Simulation summary

[PBE] antiperovskite ZnCNi₃, (001) plane strained biaxially by +2%: volume = 11.0 Å3/atom
[TPSS] SnGeSi₂N₄ (space group I4̄, tetragonal), P = 8 GPa: electronic density of states near the Fermi level (within about 0.2 eV) = 0.133 states/eV per atom
[PET-OMat-S (machine-learned potential)] Re6PbGeC2 (space group P4/mmm): lowest optical-branch frequency at the BZ center (negative for an imaginary mode) = -121.4 1/cm
[PBE] CoAl₃ (space group R3̄m, rhombohedral): electronic density of states near the Fermi level (within about 0.2 eV) = 0.501 states/eV per atom, mean carrier speed at the Fermi energy = 5.196 10⁵ m/s, spin polarization near the Fermi level = -22.04 %, maximum site-projected spin moment = 0.614 μ_B, Drude plasma energy ħω_p averaged over directions = 6.134 eV, ħω_p,ab = 6.368 eV
[SevenNet-l3i5 (machine-learned potential)] zinc-blende GaP (space group F-43m) (remark: without LO-TO splitting): highest-frequency Γ mode without LO–TO splitting = 290 1/cm; vs experiment: highest zone-centre phonon 367 cm⁻¹ (zinc blende, Raman spectroscopy)
[PBEsol] Hf₂W₂NbN₅ (space group Cm, monoclinic), at the lattice parameters of Hf₂Ti₂NbN₅: ⟨dNN⟩ = 2.137 Å, mean bond length between the W site and its 6 nearest neighbours = 2.197 Å
[PBEsol] Fe₂PtPd (space group P4/mmm, tetragonal), -3% (100) biaxial strain, out-of-plane dimension fixed: electronic density of states near the Fermi level (within about 0.2 eV) = 0.595 states/eV per atom, mean carrier speed at the Fermi energy = 4.396 10⁵ m/s, spin polarization near the Fermi level = -41.46 %, maximum site-projected spin moment = 2.834 μ_B, total energy per atom referenced to zero strain = 42.14 meV per atom, direction-averaged in-plane stress σip (positive for tension) = -17.42 GPa
[r²SCAN+D4] Al₃GaP₄ (space group P4̄3m, cubic), (111) plane strained biaxially by +0.8%: computed Eg (direct) = 1.886 eV
[PBE+D3(BJ)] Sn₃S₅Se (space group P3m1, trigonal): E_f = -0.50 eV per atom
[EAM (force field)] FePtNi₂ (space group Pmmm, orthorhombic), (001) plane strained biaxially by -2.4%: total energy per atom referenced to zero strain = 13.16 meV per atom, direction-averaged in-plane stress σip (positive for tension) = -7.611 GPa
[PBE] TaV₅N₆ (space group P6̄m2, hexagonal), at the lattice parameters of TaW₅N₆: computed band-gap energy = 0.00 eV
[PBE] Cs₂PbSnCl₆ (space group P4/mmm, tetragonal): CBM effective mass = 0.25 m_0
[PBEsol] NaMgVO₄ (space group Cmcm, orthorhombic), +2% uniaxial strain parallel to [001]: distance from vanadium to the furthest atom in its first coordination sphere = 1.749 Å, average transverse strain = -0.445 %
[PET-OMat-S (machine-learned potential)] ZrSiO₄ (space group F4̄3m, cubic), P = 5 GPa (remark: without LO-TO splitting): highest-frequency Γ mode without LO–TO splitting = 1111 1/cm; vs experiment: ZrSiO4 (zircon, tetragonal, I41/amd) at ambient pressure: highest zone-centre phonon 1008 cm⁻¹ (Raman spectroscopy)
[WC] rutile VO₂ (space group P4₂/mnm, tetragonal), ferromagnetic configuration: E_f = -2.55 eV per atom; vs experiment: VO2 (tetragonal, P42/mnm): formation enthalpy -713 kJ/mol
[r2SCAN] Pb₃STe₂ (space group I4/mmm, tetragonal), (001) plane strained biaxially by -0.8%: cell parameter a = 4.478 Å, cell length c = 19.05 Å, density = 7.902 g/cc, ⟨dNN⟩ = 3.065 Å, shortest S–neighbor distance in the first coordination shell = 2.957 Å, distance from sulfur to the furthest atom in its first coordination sphere = 3.166 Å